According to r²SCAN, ZrO2 (space group P42/nmc) (-1% biaxial strain in the (001) plane) has a theoretical E_gap of 4.73 eV. In the lab, unstrained ZrO2 (tetragonal, P42/nmc) shows a band gap of 5.8 eV. According to GGA-PBEsol, the Ba-Pb compound BaPb₃ (space group Pm3̄m) has a theoretical E_gap of 0.00 eV. When BaPb3 (R-3m) is measured, the band gap is 0 eV (a metal, no gap). At the LDA level, HT-CoLiO₂ (+1% equibiaxial strain in (0001)) shows a theoretical E_gap of 0.79 eV. At the LDA level, GaInAsSb (space group C2/m) shows a theoretical E_gap of 0.00 eV. According to GGA-PBEsol, RhCu3 (space group Cmmm) has a theoretical E_gap of 0.00 eV. According to HSE06, alpha-CsCl (space group Pm-3m) (+0.75% biaxial strain in the (001) plane) has a theoretical E_gap of 6.61 eV. Experiment gives unstrained CsCl (Pm-3m) a band gap of 8.3 eV. At the GGA-PBEsol level, the Ba-Mn-Au compound BaMnAu₂ (space group P4/mmm) ((110) in-plane biaxial strain of +1%, no out-of-plane cell relaxation) shows a theoretical E_gap of 0.00 eV. At the GGA-PBEsol level, Sn₃SiSe₈ (space group C2/m) (with the lattice vectors of Ti₃SiSe₈) shows a theoretical E_gap of 0.00 eV. At the LDA level, ZrTi3Si2Ge2 (space group Pmm2) (at 8 GPa) shows a theoretical E_gap of 0.00 eV. According to r²SCAN, ZrSiO₄ (space group F4̄3m) (-1.5% equibiaxial strain in (110)) has a theoretical E_gap of 5.41 eV. Measurements on unstrained ZrSiO4 (amorphous) find a band gap of 6.0 eV. According to r²SCAN, vanadium tungsten nitride (VWN₂) (space group Imm2) has a theoretical E_gap of 0.00 eV. According to PBE0@PBE, CdZn2S3 (space group I-4m2) (+2% biaxial strain in the (001) plane) has a theoretical E_gap of 3.23 eV. According to HSE06@PBE, PbHfGeSiO₈ (space group P1̄) has a theoretical E_gap of 2.86 eV. According to r2SCANh, copper zinc gallium sulfide (CuZn₂GaS₄) (space group I4̄2m) (under uniaxial strain of +0.75% in the [001] direction) has a theoretical E_gap of 2.55 eV. According to GGA-PBE, thortveitite-type In₂Ge₂O₇ (space group C2/m) has a theoretical E_gap of 1.76 eV. In the lab, it shows a band gap of 4.43 eV. According to LDA, cobalt nickel silicide (CoNi₂Si₆) (space group Cmmm) has a theoretical E_gap of 0.00 eV. According to vdW-DF-cx, zirconium tin telluride (ZrSnTe₄) (space group P3̄m1) ((0001) in-plane biaxial strain of +1%, no out-of-plane cell relaxation) has a theoretical E_gap of 0.00 eV. According to r²SCAN, scandium oxide (Sc₂O₃) (space group R3̄c) (under uniaxial strain of -2% in the [11̄00] direction) has a theoretical E_gap of 4.75 eV. Experiment gives unstrained Sc2O3 (Ia-3) a band gap of 6.3 eV. According to revPBE+SOC, a freestanding sheet of GeS (-1.5% uniaxial strain along the shortest lattice vector) has a theoretical E_gap of 1.78 eV. At the PW91 level, SiGe (space group P3m1) (-2% uniaxial strain along [0001]) shows a theoretical E_gap of 0.39 eV. As measured, Si0.5Ge0.5 (alloy, amorphous) has an optical gap of 1.43 eV (film, hydrogenated a-Si,Ge:H, about 50 at.% Ge, magnetron sputtered, Tauc plot). At the revPBE+D3(BJ) level, AlB5N6 (space group R32) (-2% biaxial strain in the (0001) plane) shows a theoretical E_gap of 3.90 eV. According to HSE06@PBE, YGaAl2N4 (space group C2/m) (-1% uniaxial strain along [100]) has a theoretical E_gap of 3.17 eV. At the revPBE level, indium gallium zinc oxide (InGaZnO₄) (space group R3m) shows a theoretical E_gap of 1.47 eV. Measurements on InGaZnO4 (phase not stated) find a band gap of 3.4 eV. At the GGA-PBEsol level, tantalum niobium nitride (TaNb₃N₄) (space group C2/m) shows a theoretical E_gap of 0.00 eV. According to LDA, Mo2STe3 (space group P3m1) (+2% biaxial strain in the (0001) plane) has a theoretical E_gap of 0.00 eV. According to GGA-PBEsol, Hf₂S₃Te (space group P3m1) has a theoretical E_gap of 0.00 eV. At the HSE06 level, Ti₂Pb₃SiO₉ (space group P4/mmm) (at p = 10 GPa) shows a theoretical E_gap of 2.14 eV. According to GW (G0W0@PBE), Hf₂S₃Se (space group P3m1) (at p = 4 GPa) has a theoretical E_gap of 0.89 eV. At the r²SCAN level, the Ta-Nb compound Ta₅Nb (space group P2/m) shows a theoretical E_gap of 0.00 eV. At the rev-vdW-DF2 level, Si₂C₃ (space group Imma) (at p = 6 GPa) shows a theoretical E_gap of 0.00 eV. According to LAK, KGeAsCl₂ (space group P6̄m2) (at p = 1.5 GPa) has a theoretical E_gap of 0.00 eV. At the LDA level, Ge₅SSe₂Te₂ (space group Cm) shows a theoretical E_gap of 0.28 eV.